First-principles data

Within DFT (LDA), Y6Nb3C8 [P-31m] (compare: mixture) is found to have a computed band gap in LDA of 0.00 eV.

Experiment gives CuGeO3 (Pmma) a band gap of 3.5 eV (orthorhombic chain germanate, optical absorption). orthorhombic CuGeO3 [Pmma] (compare: mixture) was studied in DFT (LDA), where its computed band gap in LDA equals 0.49 eV.

In the lab, ScS (Fm-3m) shows a band gap of 0 eV (a metal, no gap). rock-salt scandium monosulfide [Fm-3m] (compare: structure) was studied in DFT (LDA), where its computed band gap in LDA equals 0.00 eV.

Measurements on LaSi2 (I41/amd) find a band gap of 0 eV (tetragonal, a metal, no gap). Within DFT (LDA), α-ThSi2-type LaSi2 [I41/amd] (compare: mixture) is found to have a computed band gap in LDA of 0.00 eV.

Within DFT (LDA), CsCl-type LiPd [Pm-3m] (compare: elements) is found to have a computed band gap in LDA of 0.00 eV.

AlAu6Ta2 [C2/m] (compare: mixture) was studied in DFT (LDA), where its computed band gap in LDA equals 0.00 eV.

Within DFT (LDA), CsNb2O4 [Pmm2] (compare: mixture) is found to have a computed band gap in LDA of 0.00 eV.